Simulation summary

At the r2SCAN meta-GGA level, monoclinic Y2MoN3 [P2_1/m, No. 11] shows a mean atomic volume of 12.8 Å³/atom.
At the r2SCAN meta-GGA level, tetragonal NbBe12 [I4/mmm, No. 139] shows a mean atomic volume of 8.7 Å³/atom.
According to r2SCAN+U+rVV10, FeAl2Br8 [C2/m] has a mean atomic volume of 30.1 Å³/atom.
At the optB86b-vdW level, trigonal MgZnScAlS5 [P3m1, No. 156] shows a mean atomic volume of 20.2 Å³/atom.
At the r2SCAN meta-GGA level, monoclinic CaSi2Sb [P2_1, No. 4] shows a mean atomic volume of 26.1 Å³/atom.
At the r2SCAN+U level, AgNiFeHfO5 [Pmn21] shows a mean atomic volume of 12.3 Å³/atom.
According to r2SCAN+rVV10, triclinic CoAu2Te5 [P-1, No. 2] has a mean atomic volume of 26.9 Å³/atom.
According to r2SCAN meta-GGA, V5Mn2Zn3 [Pmma] has a mean atomic volume of 13.5 Å³/atom.
According to r2SCAN+rVV10, Pt3S2 [P-3m1] has a mean atomic volume of 18.3 Å³/atom.
According to r2SCAN+rVV10, monoclinic LaSbTe3 [P2_1/m, No. 11] has a mean atomic volume of 32.6 Å³/atom.
At the r2SCAN meta-GGA level, orthorhombic Al3B8 [Immm, No. 71] shows a mean atomic volume of 8.9 Å³/atom.
According to r2SCAN meta-GGA, cubic Cr2MnGe [Fm-3m, No. 225] has a mean atomic volume of 13.2 Å³/atom.
At the r2SCAN+rVV10 level, monoclinic ordered Ge0.4Si0.6Se [P2_1, No. 4] shows a mean atomic volume of 26.1 Å³/atom.
According to r2SCAN meta-GGA, orthorhombic Ni4Si3 [Pnma, No. 62] (treated as non-magnetic) has a mean atomic volume of 11.4 Å³/atom.
According to r2SCAN+rVV10, orthorhombic bismuth disulfide (BiS2) [Cmc2_1, No. 36] has a mean atomic volume of 24.0 Å³/atom.
According to r2SCAN+rVV10, CuBiSb2 [P3] has a mean atomic volume of 27.2 Å³/atom.
According to GGA-PBEsol, rhombohedral CaSn2 [R-3m, No. 166] has a mean atomic volume of 30.5 Å³/atom.
According to r2SCAN+rVV10, monoclinic MnNS [C2/m, No. 12] has a mean atomic volume of 21.9 Å³/atom.
According to r2SCAN meta-GGA, Ti2TaN2 [I4/mmm] has a mean atomic volume of 11.4 Å³/atom.
At the r2SCAN meta-GGA level, triclinic SbAsS3 [P-1, No. 2] shows a mean atomic volume of 29.4 Å³/atom.
At the r2SCAN+U level, triclinic Cu3NiO5 [P-1, No. 2] shows a mean atomic volume of 10.6 Å³/atom.
According to r2SCAN meta-GGA, orthorhombic ZrCo3Ge3 [Fmm2, No. 42] (treated as non-magnetic) has a mean atomic volume of 13.6 Å³/atom.
According to r2SCAN+rVV10, monoclinic TiIr2O7 [C2/m, No. 12] has a mean atomic volume of 10.9 Å³/atom.
At the r2SCAN meta-GGA level, tetragonal Fe3Pd4Al8 [I4/mmm, No. 139] shows a mean atomic volume of 14.1 Å³/atom.
At the r2SCAN meta-GGA level, Mn2N3 [P-3m1] shows a mean atomic volume of 11.6 Å³/atom.
At the r2SCAN meta-GGA level, W5Ge3 [I4/mcm] (no spin) shows a mean atomic volume of 15.1 Å³/atom.
At the r2SCAN meta-GGA level, monoclinic Cu3MoO6 [C2/c, No. 15] shows a mean atomic volume of 11.3 Å³/atom.
According to r2SCAN+U, monoclinic TiW2O6 [P2_1, No. 4] has a mean atomic volume of 11.3 Å³/atom.
Experiment gives MoS2 (P63/mmc) a volume of 17.86 Å³/atom (diffraction). According to r2SCAN+rVV10, 2H-MoS2 [P63/mmc] has a mean atomic volume of 18.1 Å³/atom.
According to r2SCAN meta-GGA, monoclinic MnPd2Pt2 [C2/m, No. 12] has a mean atomic volume of 15.0 Å³/atom.
At the r2SCAN meta-GGA level, tetragonal MnPd2Al6 [I4/mmm, No. 139] shows a mean atomic volume of 17.2 Å³/atom.
At the r2SCAN meta-GGA level, tetragonal MnFe2Al2 [I4mm, No. 107] shows a mean atomic volume of 13.0 Å³/atom.